First-principles data

NbTaCu2S6 (Pmc21) (uniaxial [010] strain of -0.8%) was studied in PET-OMAD-S (machine-learned potential), where its V/N equals 19 A^3/atom.
RbCsO (F-43m) (-1% equibiaxial strain in (001)) was studied in PBEsol, where its V/N equals 27 A^3/atom.
L12 PdAu3 (Pm-3m) was studied in PBEsol, where its V/N equals 16 A^3/atom.
Within PET-MAD-S 1.6 (machine-learned potential), Ta2AgLaO7 (I-4m2) (uniaxial [110] strain of +1%) is found to have a V/N of 15 A^3/atom.
Within r2SCAN, NbPb2ScO6 (Amm2) (-0.5% equibiaxial strain in (001)) is found to have a V/N of 14 A^3/atom.
Li4Ag3NaS4 (P-43m) was studied in CHGNet 0.3.0 (machine-learned potential), where its V/N equals 19 A^3/atom.
ReMoSe4 (P-6m2) was studied in PBE+D3(BJ), where its V/N equals 19 A^3/atom.
Within PBEsol, Ga5P2As3 (R3m) is found to have a V/N of 22 A^3/atom.
Within PBE+D3(BJ), PtSeTe (P3m1) (0.5 GPa) is found to have a V/N of 22 A^3/atom.
Within PET-MAD-S 1.6 (machine-learned potential), TiTa (Cmmm) (remark: doubtful: it relaxed to a cell whose proportions differ from the given one's by over 8%) is found to have a V/N of 18 A^3/atom.
Within PBEsol, MoCrN2 (P63/mmc) is found to have a V/N of 9 A^3/atom.
tetragonal ZrOS (+1% equibiaxial strain in (001)) was studied in LDA, where its V/N equals 13 A^3/atom. Experiment gives unstrained ZrOS (P213) a volume of 15.40 Å³/atom (diffraction).